Q: What does revPBE give for TiMo [Pm-3m] (remark: without LO-TO splitting)?
A: The highest optical phonon frequency at Γ is 233 cm-1.

Task: estimate the DFT-r2SCAN result for InAl2SbAs2 [I-4m2].
Answer: volume 26.8 A^3/atom

Q: What does DFT (LDA) give for γ-TiAl [P4/mmm] (-1.6% strain applied along the [110] axis)?
A: The DOS near E_F (about ±0.2 eV) is 0.911 states/eV per atom, the mean Fermi speed is 3.704 10⁵ m/s, the free-carrier plasma energy averaged over all directions is 5.096 eV, the orientationally averaged ρλ figure of merit is 8.211 10⁻¹⁶ Ω m², the strain energy is 1.085 meV per atom and the uniaxial stress (tension positive) is -1.410 GPa.

Q: What does DFT-r2SCAN give for TaWMoN3 [P3m1]?
A: The volume is 10.4 A^3/atom.

Q: What does HSE06@PBE give for B2AsSb [P-4m2] (biaxial ε_∥ = +1%, (100) plane)?
A: The theoretical E_gap is 1.31 eV.

Q: What does DFT-PBEsol give for KScTe2 [R-3m]?
A: The Debye temperature derived from elastic moduli is 220.6 K.

Q: What does DFT-PBEsol give for marcasite FeS2 [Pnnm] (+3% strain applied along the [001] axis)?
A: The cell parameter a is 4.323 Å, the b-axis lattice constant is 5.327 Å, the cell parameter along the c axis is 3.447 Å, the density is 5.020 g/cm3, the mean nearest-neighbour distance is 2.192 Å and the smallest first-neighbour distance of iron is 2.192 Å.
When FeS2 (marcasite, Pnnm) is measured, a = 4.447, b = 5.429, c = 3.385 Å (single crystal, 160 K, Pnnm setting, single-crystal X-ray diffraction, on the paper's own axes). When unstrained FeS2 (orthorhombic, Pnnm) is measured, the density is 4.87 g/cm³.

Q: What does DFT-PBE give for InB2N2P [P3m1]?
A: The electron band mass is 0.19 m0.

Q: What does DFT-PBEsol give for NaNCO [R3m] (at 2.5 GPa)?
A: The theoretical direct gap E_g,dir is 4.655 eV.

Q: What does optB88-vdW give for rock-salt NaCl?
A: The theoretical E_gap is 5.19 eV.
When it is measured, the band gap is 8.6 eV (NaCl structure).

Task: estimate the PBE+D3 result for MgZnSe2 [Cm].
Answer: hole eff. mass (directional harmonic avg.) 0.389 m0 and mixing energy relative to ZnSe and MgSe in the P63mc structure 9.083 meV per atom

Task: estimate the DFT-PBEsol result for AuGaO2 [R-3m].
Answer: DOS near E_F (about ±0.2 eV) 0.085 states/eV per atom, polycrystalline shear modulus in the Voigt-Reuss-Hill approximation 58.08 GPa, polycrystalline Young's modulus (Hill) 157.0 GPa, elastic tensor component C11 256.4 GPa, elastic tensor component C12 103.4 GPa and elastic tensor component C13 115.0 GPa